LiVS$_{3}$ [P1, no. 1]
functional: DFT-HSE06
maximum zone-centre vibrational frequency of the computational cell: 578.1 1/cm

VMnAl [I4mm, no. 107]
functional: DFT (LDA)
atomic volume: 12.2 A^3/atom

3R-CuInO$_{2}$, +3.6% shear strain between [0001] and [1-100]
functional: SOGGA
wavenumber of the lowest-lying optical phonon at the Brillouin zone centre (negative if imaginary): 123.2 1/cm

Hf$_{2}$ZnN [R-3m, no. 166]
functional: PET-MAD-S 1.6 (machine-learned potential)
enthalpy of formation: -1.06 eV/atom

AgNi2InSb [P3m1]
functional: DFT-r2SCAN
enthalpy of formation: -0.10 eV/atom

α-GeTe
functional: DFT-HSE06
atomic volume: 27.6 A^3/atom
experimental value: GeTe (Fm-3m): volume 27.16 Å³/atom (diffraction)

La$_{2}$Mn$_{2}$O$_{3}$Te$_{2}$ [Immm, no. 71]
functional: PET-OMat-S (machine-learned potential)
isotropic shear modulus μ (Hill approximation): 32.10 GPa
Young's modulus (Voigt–Reuss–Hill average): 82.80 GPa
polycrystalline Poisson's ratio ν (Hill average): 0.290
polycrystalline longitudinal elastic wave velocity v$_{l}$: 4.214 km s⁻¹
transverse acoustic velocity v$_{T}$ in polycrystalline form: 2.293 km s⁻¹
Debye characteristic temperature from elastic data: 276.6 K

CoIrNi$_{2}$Cu$_{8}$ [I4/mmm, no. 139]
functional: SevenNet-l3i5 (machine-learned potential)
transverse acoustic velocity v$_{T}$ in polycrystalline form: 2.298 km s⁻¹
Debye characteristic temperature from elastic data: 337.8 K

SnSb [R3m, no. 160], on the lattice of BiSb
functional: DFT-HSE06
calculated energy gap: 0.00 eV
experimental value: unstrained SnSb (phase not stated): band gap 0 eV (a metal, no gap)

Rb2PtP2 [Cmcm], on the lattice of Cs2PtP2
functional: DFT-PBEsol
calculated E$_{g}$ (direct): 0.698 eV

CaRhNiGe$_{2}$ [I-4m2, no. 119], on the lattice of CaRhNiSi2
functional: SOGGA
calculated energy gap: 0.00 eV

ScGa$_{2}$AlN$_{4}$ [Amm2, no. 38], -0.75% uniaxial strain along [100]
functional: PBEsol on HSE06 bands + spin-orbit coupling
orientation-averaged electron mobility at 300 K: 1056 cm2/V·s
electron mobility parallel to the applied stress at 300 K: 1064 cm2/V·s
mean electron mobility transverse to the applied stress at 300 K: 1053 cm2/V·s
hole mobility μ$_{h}$ at 300 K (averaged over directions): 27.31 cm2/V·s
μ$_{p}$ (∥ stress, 300 K): 13.62 cm2/V·s
mean hole mobility transverse to the applied stress at 300 K: 34.15 cm2/V·s

TiSi$_{3}$C$_{4}$ [R3m, no. 160]
functional: DFT (LDA)
calculated energy gap: 1.09 eV

Li$_{2}$In [I4/mmm, no. 139], on the lattice of Mg2In
functional: DFT-HSE06
remark: doubtful
average Fermi velocity: 9.139 10⁵ m/s

Ba4Te3S [Pm-3m]
functional: DFT-PBEsol
remark: without LO-TO splitting
maximum zone-center phonon frequency (no LO-TO splitting): 118 1/cm

CaRuSi$_{2}$ [P4/mmm, no. 123]
functional: SOGGA11
electronic density of states near the Fermi level (within about 0.2 eV): 0.881 states/eV per atom
average Fermi velocity: 2.459 10⁵ m/s
isotropic shear modulus μ (Hill approximation): 38.68 GPa
Young's modulus (Voigt–Reuss–Hill average): 101.7 GPa
elastic stiffness coefficient c$_{11}$: 130.0 GPa
elastic stiffness coefficient c$_{12}$: 58.67 GPa